Calculated properties

r²SCAN predicts that YbPd2Pb2 (I4/mmm) has a volume of 25 Å³ per atom.
MACE-MPA-0 (machine-learned potential) gives Ta2V2CN3 (P3m1) a lowest optical phonon at the zone centre (negative if imaginary) of 66.99 cm⁻¹.
MACE-MPA-0 (machine-learned potential) predicts that HfZr2NbN4 (R3m, #160) (remark: without LO-TO splitting) has a highest zone-center phonon of 483 cm⁻¹.
As measured, BaZrO3 (Pm-3m) at ambient pressure has a volume of 14.73 Å³/atom (diffraction). LDA predicts that cubic BaZrO3 (pressure: 4.5 GPa) has a volume of 14 Å³ per atom.